Computed values

hexagonal HgSrOS in P6<sub>3</sub>mc, No. 186 by hybrid DFT (HSE06) → volume 21.9 Å³ per atom
BiTeBr in P21/m by r2SCAN+D4 → volume 36.0 Å³ per atom
Ni3SnSbS2 in R-3m, no spin by r2SCAN+rVV10 → volume 16.4 Å³ per atom
hexagonal Cr<sub>2</sub>TiZrGe<sub>2</sub> in P-62m, No. 189 by DFT (r2SCAN) → volume 16.0 Å³ per atom
ZrCdZn in P63/mmc by DFT-PBEsol → volume 18.5 Å³ per atom
monoclinic AlMgNaF<sub>6</sub> in P2<sub>1</sub>, No. 4 by DFT (r2SCAN) → volume 11.5 Å³ per atom
trigonal Cr<sub>2</sub>AgK<sub>3</sub>O<sub>8</sub> in P-3m1, No. 164 by r2SCAN+rVV10 → volume 15.3 Å³ per atom
tetragonal Cd<sub>2</sub>KCsF<sub>6</sub> in P4/mmm, No. 123 by hybrid DFT (HSE06) → volume 17.7 Å³ per atom
trigonal Mn<sub>2</sub>NiI<sub>2</sub> in P-3m1, No. 164 by r2SCAN+rVV10 → volume 23.7 Å³ per atom
Cs2Co2O5 in Cccm by r2SCAN+U → volume 20.5 Å³ per atom
orthorhombic silicon monosulfide in Pnma, No. 62 by rev-vdW-DF2 → volume 18.1 Å³ per atom
orthorhombic NiScGe in Pnma, No. 62 by DFT-PBE → volume 15.7 Å³ per atom
orthorhombic IrEuC<sub>2</sub> in Amm2, No. 38 by DFT (r2SCAN) → volume 14.7 Å³ per atom
cubic AsP in P2<sub>1</sub>3, No. 198 by DFT (r2SCAN) → volume 21.8 Å³ per atom
orthorhombic Y<sub>2</sub>B<sub>3</sub>C<sub>2</sub> in Cmmm, No. 65 by DFT-PBE → volume 12.1 Å³ per atom; vs measured: volume 12.16 Å³/atom (diffraction)
Ni3Ti-type Pt<sub>3</sub>Hf by DFT-PBE → volume 16.4 Å³ per atom; vs measured: volume 15.83 Å³/atom (diffraction)
hexagonal PtPdCo<sub>6</sub> in P-6m2, No. 187 by DFT (r2SCAN) → volume 11.9 Å³ per atom
tetragonal Nb<sub>3</sub>P in I-4, No. 82 by DFT (r2SCAN) → volume 16.5 Å³ per atom
monoclinic ZnNi<sub>2</sub>B in P2<sub>1</sub>/m, No. 11 by DFT (r2SCAN) → volume 9.9 Å³ per atom
trigonal CrScBr<sub>6</sub> in P-31c, No. 163 by r2SCAN+rVV10 → volume 28.4 Å³ per atom
orthorhombic NbFePb<sub>2</sub>O<sub>6</sub> in Amm2, No. 38 by r2SCAN+U → volume 13.2 Å³ per atom
Cu2WO5 in P-1 by DFT (r2SCAN) → volume 11.4 Å³ per atom
hexagonal Mo<sub>3</sub>HgSe<sub>3</sub> in P6<sub>3</sub>/m, No. 176 by DFT (r2SCAN) → volume 25.1 Å³ per atom
tetragonal MoMn<sub>2</sub>O<sub>5</sub> in I4<sub>1</sub>/amd, No. 141 by DFT (r2SCAN) → volume 13.8 Å³ per atom